Calculated properties

SevenNet-0 (machine-learned potential) gives Zn2SnGeAs4 (I-4) a lowest optical phonon frequency at Γ (imaginary shown as negative) of 64.00 cm-1.
DFT (r2SCAN) gives the Mo_Ta defect in TaTiW (P3m1) (1 in 9) an a-axis lattice constant of 4.526 Å, a length of lattice vector c of 2.820 Å, a doped-site bond distance d_avg, averaged over the 14 nearest neighbours of 2.956 Å and a volume change per atom of -0.672 %.
DFT (r2SCAN) gives Pb₂SSc₆ (P3̄m1) an electronic DOS in a window of about ±0.4 eV centered on the Fermi energy of 1.069 states/eV per atom.
TASK predicts that P₂S₆V (R3) has a magnetic moment per atom of 0.11 μ_B/atom.
HSE12 gives NiRhTa₆ (Pm3̄) a calculated band gap of 0.00 eV.
DFT (r2SCAN) gives TiAlCl6 (R-3) an electronic DOS in a window of about ±0.4 eV centered on the Fermi energy of 0.341 states/eV per atom, a degree of spin polarisation around E_F of 99.99 % and a maximum site-projected spin moment of 0.880 Bohr magnetons.
r2SCAN0 gives the Te_S[0] defect (site 2 of 3) in Cd₂Hg₂S₃Te (Pm) (32-atom cell) a calculated widest DOS gap near the Fermi level E_F of 1.475 eV and a calculated energy of the lowest unoccupied state relative to the highest occupied state of 1.475 eV.
OFR2 gives Cd substituting for Mg (12-fold site) in Mg6ZnIn2 (P-62m) (1 in 18) (remark: doubtful: it includes the strain energy of another functional's geometry) a ΔE_sub of 0.11 eV.
DFT (r2SCAN) predicts that the B_C defect (next to 2 Hf, 3 Ta and 1 V) in C₄HfTa₄V (P2/m) (1 in 16) has a ΔE_sub of 0.67 eV.
DFT (PBEsol) predicts that the (11-20) surface of Mo3Ru2Ni (P-6m2) (8.2 Å film) has a surface energy of 2.90 J/m^2.
DFT (r2SCAN) gives Cs2TeO2F4 (C2/m) an a-axis lattice constant of 10.97 Å, a b-axis lattice constant of 6.287 Å and a length of lattice vector c of 5.063 Å.
GAM gives the V_Ti[0] defect in GeNTi₂ (R3̄m) (28-atom cell, from the pure elements) (remark: doubtful: it includes the strain energy of another functional's geometry) a ΔE_f of 1.97 eV.
hybrid DFT (HSE06) gives L21 AlAu₂Sc (110) (9.2 Å film) a calculated band gap of 0.00 eV. As measured, bulk AlAu2Sc (Fm-3m) has a band gap of 0 eV (a metal, no gap).
DFT-LDA predicts that Au substituting for Ag (site 4 of 5) in Ag5CuAl4 (Pm) (1 in 20) (remark: doubtful: it includes the strain energy of another functional's geometry) has a ΔE_sub of -0.49 eV.
rev-vdW-DF2 predicts that Br₂Mn (P6₃mc) has a maximum site-projected spin moment of 4.404 Bohr magnetons, an E_MAE (easy axis > 0) of 0.016 meV atom⁻¹, a magnetocrystalline anisotropy energy per unit volume (positive values favor an easy axis) of 0.099 MJ/m³ and an orbital moment of the most magnetic element of 0.011 Bohr magnetons. Measurements on Br2Mn (trigonal, P-3m1) find an ordered moment of 5 μB (for Mn, 1.35 K).
DFT (PBEsol) predicts that InMgNi₂ (P4/mmm) has an electronic DOS in a window of about ±0.4 eV centered on the Fermi energy of 0.549 states/eV per atom.
mBEEF gives HfZr2TiN2 (Amm2) an electronic DOS in a window of about ±0.2 eV centered on the Fermi energy of 0.469 states/eV per atom.
DFT-LDA predicts that Cu₄Mo (110) (I4/mmm) (5.4 Å film) (remark: doubtful: it includes the strain energy of another functional's geometry) has a surface energy of 2.77 J/m^2.
BEEF-vdW predicts that Br₄Cs₂F₂Ta (110) (C2/m) (12.2 Å film) has an E_vac − E_F of 3.64 eV.
rev-vdW-DF2 predicts that HfN₅NbZr₃ (I4mm) has an electronic DOS in a window of about ±0.4 eV centered on the Fermi energy of 0.356 states/eV per atom.
r2SCAN+D3(BJ) gives the Sn_Ga defect (site 1 of 8) in Ga₈S₃Se₄Te (P3m1) (1 in 24) a ΔE_sub of 1.70 eV.
B3PW91 predicts that fergusonite LaNbO₄ (C2/c) has a calculated widest DOS gap near the Fermi level E_F of 5.683 eV and a calculated energy of the lowest unoccupied state relative to the highest occupied state of 5.683 eV. Measurements on LaNbO4 (C2/c) find a band gap of 4.35 eV (monoclinic fergusonite, powder, UV-vis diffuse reflectance).
GFN1-xTB (tight binding) gives the Sᵢ[0] defect in Pt₅S₃Se₆Te (P3m1) (45-atom cell) an electronic DOS in a window of about ±0.4 eV centered on the Fermi energy of 0.290 states/eV per atom.
hybrid DFT (HSE06) predicts that GaPt₂SbTi₂ (110) (I4̄2d) (10.7 Å film) has a valence band maximum below the vacuum level of 4.30 eV.